- zinc-blende AlAs in F-43m, +1.5% biaxial strain in the (001) plane: PBE+D3(BJ) energy difference ΔE with respect to the unstrained lattice 3.349 meV/atom, avg. in-plane stress (+ = tension) 1.551 GPa
- VCoNiSi$_{6}$ in I4mm, No. 107, (001)-plane biaxial strain: +2%: GGA-PBE (001) out-of-plane strain -2.012 %
- half-Heusler NiMnSb, under 15 GPa pressure: GGA-PBE mean atomic volume 15.8 Å^3/atom; vs measured: NiMnSb (F-43m) at ambient pressure: volume = 17.29 Å³/atom (diffraction)
- NbTiSi$_{2}$ in Cmmm, No. 65: MACE-MPA-0 (machine-learned potential) mean atomic volume 15.2 Å^3/atom